ordered ZnSe0.5Te0.5 (space group No. 156) was studied in GW (G₀W₀@PBE), where its calculated band gap Eg equals 1.51 eV. Experimentally, ZnSe0.5Te0.5 (alloy, F-43m) has a band gap of 2.12 eV. Within PBE+D3, ordered In0.25Ga0.75Sb (space group No. 38) is found to have an enthalpy of formation of -0.14 eV per atom. GeVCSn (space group No. 156) was studied in rev-vdW-DF2, where its enthalpy of formation equals 0.37 eV per atom. Within PET-MAD-S 1.6+D3(BJ) (machine-learned potential), trigonal Te (space group P3221) (+1.6% biaxial strain in the (0001) plane) is found to have a lowest optical phonon frequency at Γ (imaginary shown as negative) of 87.12 cm-1. Within DFT (PBEsol), NiZnGe2 (space group P-3m1) is found to have a DOS at EF of 0.399 states/eV per atom, an average Fermi velocity of 8.008 10⁵ m/s, an arithmetic mean of the Voigt and Reuss shear moduli of 40.78 GPa, a Young's modulus E in the Hill approximation of 107.8 GPa, a second-order elastic constant C11 of 154.4 GPa and a second-order elastic constant C12 of 92.48 GPa. B2 LiAu was studied in DFT (PBE), where its density equals 11.08 g/cm^3, its mean NN distance equals 2.708 Å, its a equals 3.127 Å and its average of the 8 shortest interatomic distances from the Li site equals 2.708 Å. ordered Cd0.875Zn0.125S (space group No. 156) (+0.8% equibiaxial strain in (11-20)) was studied in DFT (PBEsol), where its cell volume per atom equals 24.1 A^3/atom. Within DFT-LDA, antifluorite K2Se (space group No. 225) (under biaxial strain of +3% in the (001) plane, other dimensions fixed) is found to have a me* of 0.30 m₀. CuAu-I ordered In0.5Ga0.5As (space group No. 115) was studied in DFT-LDA, where its bulk modulus K equals 67 GPa. RbAgO (space group No. 129) (cell parameters taken from RbKO) was studied in PBE0@PBE, where its calculated lowest direct band-gap energy E_dir equals 2.688 eV. In2Al3BN6 (space group No. 8) was studied in DFT (PBEsol), where its me* equals 0.25 m₀. BiNbTe4 (space group No. 187) was studied in PBE+D3(BJ), where its density of states within about 0.2 eV of the Fermi energy equals 0.859 states/eV per atom. TiTaAl6 (space group No. 65) (under biaxial strain of +3% in the (010) plane, other dimensions fixed) was studied in r2SCAN meta-GGA (remark: doubtful), where its E(ε) − E(0) equals 27.34 meV per atom. K2MnAs2O7 (space group No. 113) was studied in r2SCAN meta-GGA, where its largest on-site spin moment equals 4.510 μ_B. Within MACE-MPA-0 (machine-learned potential), TiRuO3 (space group R3c) (+2% uniaxial strain along [0001]) is found to have a cell volume per atom of 10.4 A^3/atom. Pd2InAs (space group No. 31) was studied in DFT-LDA, where its density of states within about 0.2 eV of the Fermi energy equals 0.294 states/eV per atom. L12 Pt3Fe was studied in DFT (PBEsol) (remark: not the ground state), where its magnetization M equals 1.07 μB/atom. In the lab, Fe0.25Pt0.75 (alloy, Fm-3m) shows a saturation moment per atom of 0.94 μB (4.2 K, magnetization). Cd4Zn2S5Te (space group No. 156) was studied in Stillinger-Weber (force field), where its second-order elastic constant C44 equals 32.81 GPa. Within revTPSS, ordered Sn0.25Ge0.25Si0.5O2 (space group No. 143) (remark: doubtful: it includes the strain energy of another functional's geometry) is found to have an enthalpy of formation of -2.09 eV per atom. A sheet of SnZnSeTe was studied in DFT-LDA (remark: doubtful), where its work function Φ equals 5.11 eV. ordered Hf0.75Zr0.25O2 (space group No. 38) (+3.6% shear deformation between [010] and [100]) was studied in MACE-MPA-0 (machine-learned potential), where its E(ε) − E(0) equals 8.103 meV per atom and its shear stress equals 6.313 GPa. Within DFT (PBE), CdFe4P4S (space group No. 139) is found to have a magnetization M of 0.34 μB/atom. MgSnO2 (space group P4mm) (on the lattice of CdSnO2) was studied in LDA (VWN) (remark: doubtful), where its directional harmonic mean hole mass ⟨1/mh*⟩⁻¹ equals 1.049 m₀. La4AgCrO8 (space group No. 65) was studied in r2SCAN meta-GGA, where its magnetization M equals 0.00 μB/atom.